Computed values

| crystal | symmetry | case | theory | remark | result | experimental value |
|---|---|---|---|---|---|---|
| PbSrNBr | R3m | - | HSE | - | computed minimum direct energy gap 2.381 eV; 50th-percentile optical transition energy 5.680 eV | - |
| monoclinic LaYTa<sub>2</sub>O<sub>8</sub> (lanthanum yttrium tantalum oxide) | No. 3 | - | SCAN+rVV10 | - | 50th-percentile optical transition energy 9.062 eV | - |
| tetragonal Sc-Pt-Cd compound ScPt<sub>6</sub>Cd | No. 123 | keeping the ScPt<sub>6</sub>Zn lattice | WC | - | N(E) within ~0.2 eV of E<sub>F</sub> 0.802 states/eV per atom | - |
| trigonal Cd<sub>2</sub>Zn<sub>4</sub>S<sub>5</sub>Se | No. 156 | - | Stillinger-Weber (force field) | without LO-TO splitting | highest phonon wavenumber at q = 0 (without LO–TO splitting) 455 cm⁻¹ | - |
| Al3S4 | P-43m | - | OFR2 | - | atomic volume 19.8 Å^3/atom | - |
| tetragonal CuAlSiTe<sub>4</sub> | No. 82 | - | r²SCAN | - | incompressibility 36 GPa | - |
| Pb2ZnReO6 | I4/m | - | DFT-LDA | doubtful: it includes the strain energy of another functional's geometry | formation energy -1.63 eV per atom | - |
| cubic cesium silicofluoride | No. 225 | - | r²SCAN | - | atomic volume 19.4 Å^3/atom | volume 19.52 Å³/atom (diffraction) |